Computed values

* Fe2P-type GePd₂: LDA density of states within about 0.4 eV of the Fermi level 0.233 states/eV per atom
* Tl₂PtCl₆ (thallium hexachloroplatinate) in Fm3̄m, cubic: r²SCAN lattice constant a 9.825 Å, density 5.719 g/cm³, mean distance to the nearest neighbour 2.585 Å [lab value: a = 9.779 Å (298 K, X-ray powder diffraction), density 5.76 g/cm³ (290 K)]